According to mBJ, the yttrium tungsten oxide Y6WO12 in R-3, no. 148 ((11-20) in-plane biaxial strain of +3%) has a calculated smallest direct gap of 4.118 eV.
At the DD-RSH-CAM level, orthorhombic GeS (shear strain of +1.5% between the [010] and [100] directions) shows a calculated smallest direct gap of 1.780 eV. Experiment gives unstrained GeS (Pnma) a smallest direct gap of 1.59 eV (single crystal, 295 K, photoreflectance).
At the DFT-PBEsol level, the magnesium copper gallium telluride Mg2CuGaTe4 in I-42m, no. 121 shows a calculated smallest direct gap of 0.901 eV.
According to DD-r²SCANH, cristobalite-type PNO in I2_12_12_1, no. 24 has a calculated smallest direct gap of 8.937 eV.
At the MS-B86bl level, In2Ga2PAs3 in Pmm2, no. 25 shows a calculated smallest direct gap of 0.196 eV.
According to DFT-HSE06, the mercury sulfide HgS in Pmmn, no. 59 has a calculated smallest direct gap of 0.750 eV. Experiment gives HgS (P3221) a band gap of 2.27 eV (roughly, an optical gap, at an unstated temperature).
According to PBE0-1/3, the cadmium tin oxide CdSnO3 in R3c, no. 161 has a calculated smallest direct gap of 3.985 eV. Measurements on CdSnO3 (Pnma) find a band gap of 3.0 eV (powder).
According to HSE12, K2TeBr3Cl3 in Cm (on the lattice of Rb2TeBr3Cl3) has a calculated smallest direct gap of 3.651 eV.
According to DFT-HSE06, cubic AlSb ((110) in-plane biaxial strain of +0.75%) has a calculated smallest direct gap of 2.087 eV. In the lab, unstrained AlSb (F-43m) shows a smallest direct gap of 2.3 eV (300 K).
According to HISS, the magnesium titanium fluoride MgTiF6 in Fm-3m, no. 225 has a calculated smallest direct gap of 7.887 eV.
At the DFT-HSE06 level, the rubidium aluminum telluride RbAlTe2 in I4/mcm, no. 140 shows a calculated smallest direct gap of 2.732 eV.
According to DFT-HSE06, the barium magnesium hydride Ba2MgH6 in P-3m1, no. 164 has a calculated smallest direct gap of 3.983 eV.
At the ωB97X level, ilmenite-type MgGeO3 ((10-10) in-plane biaxial strain of +3%) shows a calculated smallest direct gap of 10.73 eV. When unstrained MgGeO3 (Pbca) is measured, the optical gap is 5.68 eV (polycrystal, 295 K, diffuse reflectance).
At the DFT-HSE06 level, In3GaP2Sb2 in Cm, no. 8 (at p = 2 GPa) shows a calculated smallest direct gap of 0.476 eV.
At the DFT-HSE06 level, InGa2PAs2 in I-4m2 shows a calculated smallest direct gap of 1.174 eV and a hole mass (harmonic mean over directions) of 0.146 m_e.
At the PBEsol+D3 level, SiSSe in Cmmm (at 8 GPa) shows a calculated smallest direct gap of 1.034 eV.